First-principles data

Crystal	Symmetry	System	Theory	Result	measured
ordered BeCd$_2$Se$_{0.5}$Te$_{2.5}$	Pmm2, #25	-	PET-MAD-S 1.6 (machine-learned potential)	Voigt–Reuss–Hill shear modulus 19.48 GPa; modulus of elasticity (Hill average) 51.15 GPa; ν$_H$ 0.313; polycrystalline longitudinal sound velocity 3.591 km s⁻¹; aggregate shear-wave velocity V$_S$ 1.874 km s⁻¹; θ$_D$^el 201.9 K	-
AlBN$_2$	R3m, #160	-	LDA	Voigt–Reuss–Hill shear modulus 148.3 GPa; modulus of elasticity (Hill average) 374.8 GPa; elastic stiffness c11 456.9 GPa; elastic stiffness c12 179.4 GPa; elastic stiffness c13 105.5 GPa	-
Mg2SnCdSe4	P4/mmm	-	MACE-MPA-0 (machine-learned potential)	Voigt–Reuss–Hill shear modulus 26.47 GPa; modulus of elasticity (Hill average) 68.71 GPa; elastic stiffness c11 94.90 GPa; elastic stiffness c12 43.85 GPa; elastic stiffness c13 34.99 GPa; elastic stiffness c33 92.53 GPa	-
BrCl$_2$CsSr	P4/mmm, #123	-	PET-MAD-S 1.6 (machine-learned potential)	Voigt–Reuss–Hill shear modulus 10.60 GPa; modulus of elasticity (Hill average) 27.15 GPa; elastic stiffness c11 50.35 GPa; elastic stiffness c12 9.33 GPa; elastic stiffness c13 5.07 GPa; elastic stiffness c33 46.88 GPa	-
ordered InGa$_{0.5}$Al$_{0.5}$Se$_3$	Cm, #8	-	SevenNet-0 (machine-learned potential)	Voigt–Reuss–Hill shear modulus 14.38 GPa; modulus of elasticity (Hill average) 38.82 GPa; ν$_H$ 0.350; polycrystalline longitudinal sound velocity 3.447 km s⁻¹; aggregate shear-wave velocity V$_S$ 1.655 km s⁻¹; θ$_D$^el 188.7 K	-
CSi$_3$	R$\bar{3}$m, #166	-	MACE-MPA-0 (machine-learned potential)	Voigt–Reuss–Hill shear modulus 34.32 GPa; modulus of elasticity (Hill average) 91.17 GPa; elastic stiffness c11 164.4 GPa; elastic stiffness c12 91.61 GPa; elastic stiffness c13 34.13 GPa; elastic stiffness c33 158.0 GPa	-
B2 RuTi	-	-	SevenNet-l3i5 (machine-learned potential)	Voigt–Reuss–Hill shear modulus 67.48 GPa; modulus of elasticity (Hill average) 185.1 GPa; elastic stiffness c11 352.9 GPa; elastic stiffness c12 184.4 GPa; elastic stiffness c44 58.15 GPa; ν$_H$ 0.372	-
IrNiRu$_2$	P3m1, #156	-	PET-OMat-S (machine-learned potential)	Voigt–Reuss–Hill shear modulus 130.8 GPa; modulus of elasticity (Hill average) 338.1 GPa; elastic stiffness c11 482.2 GPa; elastic stiffness c12 172.3 GPa; elastic stiffness c13 162.8 GPa; elastic stiffness c33 490.0 GPa	-
AlCoRu	F$\bar{4}$3m, #216	-	SevenNet-l3i5 (machine-learned potential)	Voigt–Reuss–Hill shear modulus 23.50 GPa; modulus of elasticity (Hill average) 67.47 GPa; elastic stiffness c11 210.0 GPa; elastic stiffness c12 156.9 GPa; elastic stiffness c44 21.65 GPa; ν$_H$ 0.436	-
Co$_2$Fe$_3$MnNi$_2$	Fmmm, #69	-	PET-OMat-S (machine-learned potential)	Voigt–Reuss–Hill shear modulus 59.57 GPa; modulus of elasticity (Hill average) 159.7 GPa; ν$_H$ 0.340; polycrystalline longitudinal sound velocity 5.490 km s⁻¹; aggregate shear-wave velocity V$_S$ 2.700 km s⁻¹; θ$_D$^el 398.4 K	-
Pt$_2$Th	Fd$\bar{3}$m, #227	on the lattice of ThIr2	MACE-MPA-0 (machine-learned potential)	Voigt–Reuss–Hill shear modulus 57.74 GPa; modulus of elasticity (Hill average) 159.3 GPa; elastic stiffness c11 270.0 GPa; elastic stiffness c12 194.9 GPa; elastic stiffness c44 77.07 GPa; ν$_H$ 0.379	-
HgGaSeTe	P4/mmm	-	PET-OMAD-S (machine-learned potential)	Voigt–Reuss–Hill shear modulus 23.43 GPa; modulus of elasticity (Hill average) 62.84 GPa; elastic stiffness c11 93.16 GPa; elastic stiffness c12 62.27 GPa; elastic stiffness c13 40.68 GPa; elastic stiffness c33 118.9 GPa	-
wurtzite InP	P63mc	-	PET-OMat-S+D3(BJ) (machine-learned potential)	Voigt–Reuss–Hill shear modulus 31.23 GPa; modulus of elasticity (Hill average) 80.51 GPa; elastic stiffness c11 107.9 GPa; elastic stiffness c12 47.83 GPa; elastic stiffness c13 33.20 GPa; elastic stiffness c33 128.2 GPa	InP (F-43m): shear modulus 34 GPa, Young's modulus 86 GPa
C$_6$PbSn$_5$	P3m1, #156	-	PET-MAD-S 1.6 (machine-learned potential)	Voigt–Reuss–Hill shear modulus 80.55 GPa; modulus of elasticity (Hill average) 197.6 GPa; elastic stiffness c11 239.0 GPa; elastic stiffness c12 79.26 GPa; elastic stiffness c13 45.00 GPa; elastic stiffness c33 267.1 GPa	-
GeReTi	P$\bar{6}$2m, #189	-	SevenNet-0 (machine-learned potential)	Voigt–Reuss–Hill shear modulus 36.80 GPa; modulus of elasticity (Hill average) 103.9 GPa; elastic stiffness c11 265.5 GPa; elastic stiffness c12 197.8 GPa; elastic stiffness c13 167.8 GPa; elastic stiffness c33 207.6 GPa	-
ordered Sn$_{0.2}$Si$_{0.8}$C	R3m, #160	-	PET-OMAD-S (machine-learned potential)	Voigt–Reuss–Hill shear modulus 143.8 GPa; modulus of elasticity (Hill average) 344.7 GPa; elastic stiffness c11 398.5 GPa; elastic stiffness c12 104.1 GPa; elastic stiffness c13 58.86 GPa; elastic stiffness c33 476.0 GPa	-
InBNSb	P3m1	-	PBE+D3(BJ)	Voigt–Reuss–Hill shear modulus 45.27 GPa; modulus of elasticity (Hill average) 116.6 GPa; elastic stiffness c11 166.8 GPa; elastic stiffness c12 66.07 GPa; elastic stiffness c13 33.61 GPa; elastic stiffness c33 224.0 GPa	-
GeRb$_4$S$_4$	P$\bar{4}$3m, #215	-	SevenNet-0 (machine-learned potential)	Voigt–Reuss–Hill shear modulus 5.68 GPa; modulus of elasticity (Hill average) 14.42 GPa; elastic stiffness c11 19.21 GPa; elastic stiffness c12 5.97 GPa; elastic stiffness c44 5.13 GPa	-
Pt$_7$Si$_8$Ti	Pm, #6	-	MACE-MPA-0 (machine-learned potential)	Voigt–Reuss–Hill shear modulus 63.50 GPa; modulus of elasticity (Hill average) 170.4 GPa; ν$_H$ 0.342; polycrystalline longitudinal sound velocity 4.863 km s⁻¹; aggregate shear-wave velocity V$_S$ 2.385 km s⁻¹; θ$_D$^el 321.7 K	-
Bi$_2$Te$_3$	R$\bar{3}$m, #166	-	PET-OMat-S+D3(BJ) (machine-learned potential)	Voigt–Reuss–Hill shear modulus 17.74 GPa; modulus of elasticity (Hill average) 46.57 GPa; elastic stiffness c11 66.84 GPa; elastic stiffness c12 24.53 GPa; elastic stiffness c13 33.88 GPa; elastic stiffness c33 54.26 GPa	shear modulus 18 GPa (polycrystal, 300 K, resonant ultrasound), Young's modulus 47 GPa (polycrystal, 300 K, resonant ultrasound), C11 68.47 GPa (single crystal, 300 K), C12 21.8 GPa (280 K, ultrasound), C13 27.04 GPa (single crystal, 300 K, sound velocity), C33 52 GPa (Brillouin scattering near the c axis)
Ag3Al	Fm-3m	-	MACE-MPA-0 (machine-learned potential)	Voigt–Reuss–Hill shear modulus 16.95 GPa; modulus of elasticity (Hill average) 48.07 GPa; elastic stiffness c11 100.5 GPa; elastic stiffness c12 96.54 GPa; elastic stiffness c44 47.47 GPa; ν$_H$ 0.418	-
Ba$_2$NbTe$_6$Ti	P$\bar{3}$m1, #164	-	SevenNet-0 (machine-learned potential)	Voigt–Reuss–Hill shear modulus 3.47 GPa; modulus of elasticity (Hill average) 10.03 GPa; elastic stiffness c11 41.16 GPa; elastic stiffness c12 32.66 GPa; elastic stiffness c13 23.93 GPa; elastic stiffness c33 34.85 GPa	-
As$_3$SbW	R$\bar{3}$c, #167	-	PET-MAD-S 1.6 (machine-learned potential)	Voigt–Reuss–Hill shear modulus 30.26 GPa; modulus of elasticity (Hill average) 81.68 GPa; elastic stiffness c11 180.3 GPa; elastic stiffness c12 119.3 GPa; elastic stiffness c13 77.45 GPa; elastic stiffness c33 72.36 GPa	-
Co$_2$NiPt	R3m, #160	-	EAM (force field)	Voigt–Reuss–Hill shear modulus 57.62 GPa; modulus of elasticity (Hill average) 156.5 GPa; elastic stiffness c11 280.7 GPa; elastic stiffness c12 148.6 GPa; elastic stiffness c13 126.5 GPa; elastic stiffness c33 291.1 GPa	-